Calculated properties

[DFT-PBEsol] hexagonal Zn2Mo3O8 (space group P6_3mc, No. 186): atomic volume = 11 Å3/atom [measured: volume 11.03 Å³/atom (293 K, diffraction)]
[AM05] bixbyite-type Tm2S3: atomic volume = 24 Å3/atom [measured: volume 24.35 Å³/atom (diffraction)]